ScCd [Pm-3m], on the lattice of AgCd | PBEsol | average nearest-neighbor distance: 2.864 Å | mean distance between the scandium site and the 8 closest atoms: 2.864 Å
gallium monoarsenide, uniaxial strain ∥ [001]: -1.5% | PBEsol | mass density: 5.244 g/cc | average nearest-neighbor distance: 2.460 Å | d_min(As–first shell): 2.460 Å | first-shell As bond distance (max.): 2.460 Å | average transverse strain: 0.490 %; vs measured: unstrained GaAs (cubic, F-43m): density 5.32 g/cm³ (298 K)
CsCl-type LaTl | LDA | V/N: 29.1 Å³ per atom; vs measured: volume 30.49 Å³/atom (diffraction)
tetragonal NbRuPtIr [#99] | PET-MAD-S 1.6 (machine-learned potential) | G_VRH: 86.10 GPa | E_VRH: 230.6 GPa | C11: 438.2 GPa | C12: 98.95 GPa | C13: 174.0 GPa | C33: 382.2 GPa
B2 YAu | r²SCAN | density of states within about 0.2 eV of the Fermi energy: 0.512 states/eV per atom | average Fermi velocity: 6.966 10⁵ m/s
GaAl2P2N [I-4m2] | PBEsol+D3(BJ) | conduction-band effective mass: 0.12 m_e
tetragonal GaAlN2 [#123], uniaxial strain ∥ [110]: +1.5% | PBE0@PBE | calculated band-gap energy: 3.03 eV
trigonal In2AlN3 [#164] | PET-OMAD-S+D3(BJ) (machine-learned potential) | V/N: 10.9 Å³ per atom
cubic VFe2Cd [#225] | PBEsol (remark: doubtful; without LO-TO splitting) | highest phonon wavenumber at q = 0 (without LO–TO splitting): 258 cm^-1
6H-carborundum, uniaxial strain ∥ [0001]: -1.5% | Tersoff (force field) | strain energy: 4.026 meV atom⁻¹ | longitudinal stress in uniaxial tension (+) or compression (−): -8.589 GPa
palladium, (001) plane strained biaxially by +2.25% | r²SCAN | intrinsic resistivity at 300 K: 9.8 uOhm cm; vs measured: unstrained Pd (Fm-3m): resistivity 11 μΩ cm (bulk)
trigonal zinc silicon nitride [#156] | PBEsol | calculated minimum direct band gap: 0.768 eV